First-principles data

cubic ZnTe, -1.5% biaxial strain in the (110) plane
functional: MACE-MPA-0 (machine-learned potential)
cell volume per atom: 29.3 Å^3/atom
experiment: unstrained ZnTe (F-43m): volume 28.22 Å³/atom (diffraction)

tetragonal ordered Zn0.5Cd0.5Se (space group P-4m2, tetragonal)
functional: PET-OMAD-S (machine-learned potential)
cell volume per atom: 25.1 Å^3/atom

zincblende HgS
functional: Stillinger-Weber (force field)
cell volume per atom: 25.1 Å^3/atom
experiment: volume 25.05 Å³/atom (diffraction)

CsCl-type TaMo
functional: revPBE
cell volume per atom: 17.0 Å^3/atom

layered LiCoO2 (space group R-3m, rhombohedral)
functional: DFT (PBE)
cell volume per atom: 8.2 Å^3/atom
experiment: volume 8.06 Å³/atom (diffraction)

tetragonal RbN3 (space group P4/mmm, tetragonal), at 4 GPa
functional: DFT-LDA
cell volume per atom: 15.8 Å^3/atom

tetragonal LaRu2Si2 (space group I4/mmm, tetragonal)
functional: PET-MAD-S 1.6 (machine-learned potential)
cell volume per atom: 18.0 Å^3/atom

cubic Ca3PCl3 (space group Pm-3m, cubic), -1.5% biaxial strain in the (001) plane
functional: DFT (PBEsol)
cell volume per atom: 24.8 Å^3/atom
experiment: unstrained Ca3PCl3 (Pm-3m): volume 26.22 Å³/atom (diffraction)

rocksalt HfC, -0.5% biaxial strain in the (110) plane
functional: DFT (r2SCAN)
cell volume per atom: 12.4 Å^3/atom

wurtzite ZnO, at 6 GPa
functional: DFT-LDA
cell volume per atom: 10.9 Å^3/atom
experiment: ZnO (P63mc) at ambient pressure: volume 11.90 Å³/atom (293 K, diffraction)

cubic ZrSb (space group Fm-3m, cubic)
functional: DFT-LDA
cell volume per atom: 23.6 Å^3/atom

tetragonal TiNb3 (space group P4/mmm, tetragonal)
functional: PET-MAD-S 1.6 (machine-learned potential)
cell volume per atom: 17.9 Å^3/atom

zincblende AlAs
functional: GFN1-xTB (tight binding)
cell volume per atom: 21.7 Å^3/atom
experiment: volume 22.67 Å³/atom (diffraction)

rocksalt ScN
functional: DFT (r2SCAN)
cell volume per atom: 11.5 Å^3/atom
experiment: volume 11.46 Å³/atom (diffraction)

rock-salt NbC (space group Fm-3m)
functional: MEAM (force field)
cell volume per atom: 11.9 Å^3/atom
experiment: volume 11.16 Å³/atom (diffraction)

hcp Re, +2.4% biaxial strain in the (0001) plane
functional: DFT (PBEsol)
cell volume per atom: 15.0 Å^3/atom
experiment: unstrained Re (P63/mmc): volume 14.71 Å³/atom (diffraction)

hexagonal close-packed Zn
functional: DFT (PBE)
cell volume per atom: 15.1 Å^3/atom
experiment: volume 15.21 Å³/atom (diffraction)

cubic LiAlSi (space group F-43m, cubic), +1% biaxial strain in the (110) plane
functional: PBEsol+D3(BJ)
cell volume per atom: 16.8 Å^3/atom
experiment: unstrained LiAlSi (F-43m): volume 17.38 Å³/atom (diffraction)

B2 RhGa (space group Pm-3m)
functional: DFT-LDA
cell volume per atom: 13.2 Å^3/atom
experiment: volume 13.55 Å³/atom (diffraction)

hexagonal ordered Ta0.5Nb0.5Si (space group P-6m2, hexagonal)
functional: DFT (PBEsol)
cell volume per atom: 20.4 Å^3/atom

rhombohedral ordered Hg0.5Zn0.5S0.5Te0.5 (space group R3m, rhombohedral)
functional: DFT (r2SCAN)
cell volume per atom: 27.2 Å^3/atom

tetragonal NbRu2Al (space group P4/mmm, tetragonal)
functional: PET-OMAD-S (machine-learned potential)
cell volume per atom: 14.4 Å^3/atom
experiment: NbRu2Al (Fm-3m): volume 14.43 Å³/atom (diffraction)

hexagonal GaBNAs (space group P-6m2, hexagonal)
functional: r2SCAN+rVV10
cell volume per atom: 16.1 Å^3/atom

cubic BP, at 5 GPa
functional: DFT (PBE)
cell volume per atom: 11.6 Å^3/atom
experiment: BP (F-43m) at ambient pressure: volume 11.68 Å³/atom (diffraction)